DFT results

We ran r2SCAN meta-GGA on the cadmium mercury zinc selenide Cd2Hg2ZnSe5 [R3m] ((10-10) biaxial strain, ε = -1.2%) and found that its mean atomic volume is 27.6 Å3/atom.
We ran HSEsol on NaLaHgBr6 [P312] (at 1 GPa) and found that its mean atomic volume is 31.3 Å3/atom.
We ran HSE06 hybrid DFT on NaCl [P63/mmc] and found that its mean atomic volume is 27.4 Å3/atom. Experimentally, NaCl (Fm-3m) has a volume of 22.43 Å³/atom (298 K, diffraction).
When TaCuGaAl intermetallic [Pmmm] is calculated with r2SCAN meta-GGA, the mean atomic volume is 14.6 Å3/atom.